First-principles data

Calculations on HfSiO4 (F-43m) (-1.2% uniaxial strain along [111]) with GW (G₀W₀@PBE) yield a calculated minimum vertical band gap of 7.102 eV.
Calculations on Pb4SSe3 (I4/mmm) with SCAN yield a calculated minimum vertical band gap of 0.444 eV.
With AM05, we obtain for AgLi2CuS2 (P-6m2) a calculated minimum vertical band gap of 0.239 eV.
Calculations on Li2TaNbO6 (#123) with PBE0@PBE yield a calculated minimum vertical band gap of 4.539 eV.
With r2SCAN meta-GGA, we obtain for 2H-AuAlO2 (#194) a calculated minimum vertical band gap of 2.243 eV.
Calculations on Mg3Y2As4 (P-43m) with mBJ yield a calculated minimum vertical band gap of 2.170 eV.
Calculations on Zn2InAlO5 (P63/mmc) with r2SCAN meta-GGA yield a calculated minimum vertical band gap of 2.147 eV.
Calculations on cubic perovskite RbZnF3 (Pm-3m) (+0.75% shear strain between [110] and [001]) with HSE06@PBE yield a calculated minimum vertical band gap of 7.456 eV.
Calculations on CdZn3O4 (#160) (+1.5% biaxial strain in the (0001) plane) with r2SCAN meta-GGA yield a calculated minimum vertical band gap of 0.526 eV. When CdZn3O4 (alloy, P63mc) is measured, the band gap is 2.46 eV (film, near-band-edge luminescence).
With GW (G₀W₀@PBE), we obtain for Al2Se3 (#146) a calculated minimum vertical band gap of 2.453 eV. Experimentally, Al2Se3 (defect wurtzite, P63mc) has a band gap of 3.1 eV (300 K).
Calculations on MgZn3O4 (#123) with DFT (PBE) yield a calculated minimum vertical band gap of 2.646 eV. As measured, MgZn3O4 (alloy, P63mc) has a band gap of 3.83 eV (film, optical absorption).
Calculations on Tl2TaNbO6 (#123) with DFT (PBEsol) (remark: doubtful: the gap is so narrow that the bands may be crossed or inverted) yield a calculated minimum vertical band gap of 0.044 eV.
With HSE06 hybrid DFT, we obtain for LaScGa2O6 (#121) a calculated minimum vertical band gap of 4.754 eV.
Calculations on cubic perovskite CsCaCl3 (+1.5% biaxial strain in the (110) plane) with r²SCAN+rVV10 yield a calculated minimum vertical band gap of 6.221 eV.
Calculations on rutile (TiO2) (-0.5% biaxial strain in the (001) plane) with GW (G₀W₀@PBEsol) yield a calculated minimum vertical band gap of 3.359 eV. Experiment gives unstrained TiO2 (rutile, P42/mnm) a smallest direct gap of 3.2 eV.
With DFT (PBEsol), we obtain for chalcopyrite CuAlTe2 a calculated minimum vertical band gap of 1.146 eV. Experimentally, CuAlTe2 (I-42d) has a band gap of 2.06 eV (chalcopyrite, 300 K).
Calculations on sinoite (Si2N2O) (-4.5% biaxial strain in the (001) plane) with HSE06@PBE yield a calculated minimum vertical band gap of 7.281 eV.
With PBE0@PBE, we obtain for Na6Cl5Br (#65) (-1.5% biaxial strain in the (010) plane) a calculated minimum vertical band gap of 6.896 eV.
With DFT (PBE), we obtain for HfTiO4 (#4) (-1% uniaxial strain along [100]) a calculated minimum vertical band gap of 2.590 eV.
Calculations on Cs2NaYF6 (#225) with PBE0@PBE yield a calculated minimum vertical band gap of 10.60 eV.
With rev-vdW-DF2, we obtain for SnGe4S3Te2 (#160) a calculated minimum vertical band gap of 0.448 eV.
Calculations on zinc-blende GaN (F-43m) with GW (G₀W₀@PBE) yield a calculated minimum vertical band gap of 2.738 eV. In the lab, it shows a band gap of 3.3 eV (zincblende, 0 K).
With DFT (PBE), we obtain for HfZr3O8 (#115) (-1% uniaxial strain along [001]) a calculated minimum vertical band gap of 4.118 eV.
With DFT (PBE), we obtain for orthorhombic tridymite (SiO2) (#20) (-0.75% uniaxial strain along [100]) a calculated minimum vertical band gap of 5.579 eV. In the lab, unstrained SiO2 (P42/mnm) shows an optical gap of 8.75 eV (single crystal, 290 K, optical absorption threshold).